How well do first-principles methods describe Mg3Sb2 (P-3m1)?

Lattice thermal conductivity at 300 K. Calculations give 1.36 W/(m K) with Boltzmann equation in PET-MAD, on a structure that the potential relaxed and DFT didn't, by the Boltzmann equation in a learned potential. Measurements give 1.4 W/(m K) (thermal conductivity, 300 K, lattice part, undoped p-type, approximate) and 2.08 W/(m K) (thermal conductivity, 295 K).